AlAu₃ (space group Pm3̄m) by PET-OMAD-S (machine-learned potential) => volume 16.4 Å³/atom
Hg₆SeS₂Te₃ (space group P31m), (101̄0) biaxial strain, ε = -0.75% by Stillinger-Weber (force field) => volume 29.4 Å³/atom
eskolaite (Cr₂O₃), (112̄0) biaxial strain, ε = +0.5% by PBEsol => volume 9.4 Å³/atom; vs measured: unstrained Cr2O3 (R-3c): volume 9.65 Å³/atom (diffraction)
ScN (space group P6₃/mmc), initially NiAs-type by LAK => volume 12.0 Å³/atom; vs measured: ScN (Fm-3m): volume 11.46 Å³/atom (diffraction)
AuK₂PCl₆ (space group Fm3̄m) by PET-OMat-S (machine-learned potential) => volume 26.4 Å³/atom
Ga2AlN3 (space group P3m1), +0.8% uniaxial strain along [0001] by revPBE => volume 11.9 Å³/atom
Cu₁₀EuP₄ (space group C2/m) by PBE+U => volume 14.2 Å³/atom
Zn₃CdS₃Se (space group R3m), (0001) biaxial strain, ε = +1% by PBEsol => volume 21.6 Å³/atom
Ba2In2O5 (space group Ima2), +1.5% uniaxial strain along [001] by PBE => volume 17.7 Å³/atom; vs measured: unstrained Ba2In2O5 (Ima2): volume 16.97 Å³/atom (diffraction)
HfGeO₄ (space group R3̄m) by LAK => volume 10.0 Å³/atom; vs measured: HfGeO4 (I41/a): volume 10.34 Å³/atom (diffraction)
Ga₄PAs₃ (space group Pm) by PET-OMAD-S (machine-learned potential) => volume 22.0 Å³/atom
SiGe (space group P6₃/mmc) by SCAN => volume 17.7 Å³/atom
Cd4Hg2SeS5 (space group P3m1), +4.5% biaxial strain in the (11-20) plane by PBEsol => volume 26.6 Å³/atom
SrAl2HfO6 (space group R32) by PBEsol => volume 10.2 Å³/atom
body-centered cubic Ta, external pressure of 20 GPa by PBE => volume 16.8 Å³/atom; vs measured: Ta (Im-3m) at ambient pressure: volume 18.06 Å³/atom (diffraction)
cubic BaCl₂ by CHGNet 0.3.0+D3(BJ) (machine-learned potential) => volume 32.4 Å³/atom; vs measured: volume 32.95 Å³/atom (diffraction)
AuLi₃ (space group Fm3̄m) by LDA => volume 14.2 Å³/atom; vs measured: volume 15.64 Å³/atom (diffraction)
Mn₃Sr₂F₁₀ (space group C2/m) by PBE+U => volume 14.4 Å³/atom
B₂NSb (space group P6̄m2) by rev-vdW-DF2 => volume 15.7 Å³/atom
Hf4Co7Ge6 (space group Im-3m) by PBE => volume 14.2 Å³/atom
GaIn₃P₄ (space group Amm2) by MACE-MPA-0 (machine-learned potential) => volume 25.3 Å³/atom
KCrSe2 (space group R-3m), +1% biaxial strain in the (0001) plane by MACE-MPA-0 (machine-learned potential) => volume 24.1 Å³/atom
zinc-blende CdS (space group F-43m), -1.5% biaxial strain in the (001) plane by Stillinger-Weber (force field) => volume 24.3 Å³/atom; vs measured: unstrained CdS (F-43m): volume 24.81 Å³/atom (diffraction)
Ag₂Na (space group Fd3̄m), external pressure of 2.5 GPa by PW91 => volume 20.4 Å³/atom; vs measured: Ag2Na (Fd-3m) at ambient pressure: volume 20.72 Å³/atom (diffraction)
TiSiN₂O (space group Cc), (001) biaxial strain, ε = +1.2% by MACE-MPA-0+D3(BJ) (machine-learned potential) (remark: doubtful: it relaxed to a cell whose proportions differ from the given one's by over 8%) => volume 13.6 Å³/atom
defect chalcopyrite Ga₂HgS₄ (space group I4̄), uniaxially strained by -1% along [001] by PBE => volume 23.9 Å³/atom; vs measured: unstrained Ga2HgS4 (I-4): volume 22.21 Å³/atom (diffraction)
NiAs-type MnSe (space group P6₃/mmc), uniaxially strained by +1% along [11̄00] by LDA => volume 17.4 Å³/atom; vs measured: unstrained MnSe (P63mc): volume 24.70 Å³/atom (diffraction)
AuInTe2 (space group R-3m) by r2SCAN+SOC => volume 26.6 Å³/atom
Zr₂Hf₃O₁₀ (space group R3̄m), (101̄0) biaxial strain, ε = +4.5% by PBEsol => volume 11.1 Å³/atom
Al₄Cu₂NiPt (space group Pmmm) by MACE-MPA-0 (machine-learned potential) (remark: doubtful: it relaxed to a cell whose proportions differ from the given one's by over 8%) => volume 13.3 Å³/atom
B2 NiAl (space group Pm-3m), at 12 GPa by PET-MAD-S 1.6 (machine-learned potential) => volume 10.9 Å³/atom; vs measured: NiAl (Pm-3m) at ambient pressure: volume 11.96 Å³/atom (diffraction)
CdSn₂MgS₄ (space group Cmmm), external pressure of 4 GPa by PET-OMAD-S (machine-learned potential) => volume 20.1 Å³/atom